With sX-LDA, we obtain for Ga₃VO₇ (No. 160) (biaxially strained by +1% in the (11-20) plane) a computed E_g^dir of 4.975 eV.

With r2SCANh+SOC, we obtain for CsRbCaCl₄ (No. 107) (biaxially strained by +2.4% in the (001) plane) a computed E_g^dir of 6.337 eV.

Calculations on ordered Mg₀.₅Cd₀.₅Se (No. 160) with B3LYP yield a computed E_g^dir of 2.615 eV.

Calculations on ordered In₀.₅Al₀.₅P₀.₅Sb₀.₅ (No. 160) (ε_[1-100] = +2.4%, uniaxial) with PBEsol0 yield a computed E_g^dir of 0.617 eV.

With HSE12s, we obtain for MgN₆ (No. 70) a computed E_g^dir of 5.723 eV.

With HSE06, we obtain for AgIn₅Te₈ (No. 111) a computed E_g^dir of 1.115 eV. Experimentally, AgIn5Te8 (alloy, I-42m) has a band gap of 0.99 eV (UV-vis absorption).

With PBEsol, we obtain for Al₃BN₃P (No. 156) a computed E_g^dir of 1.420 eV.

Calculations on AuCdI₃ (No. 12) with LDA yield a computed E_g^dir of 0.816 eV.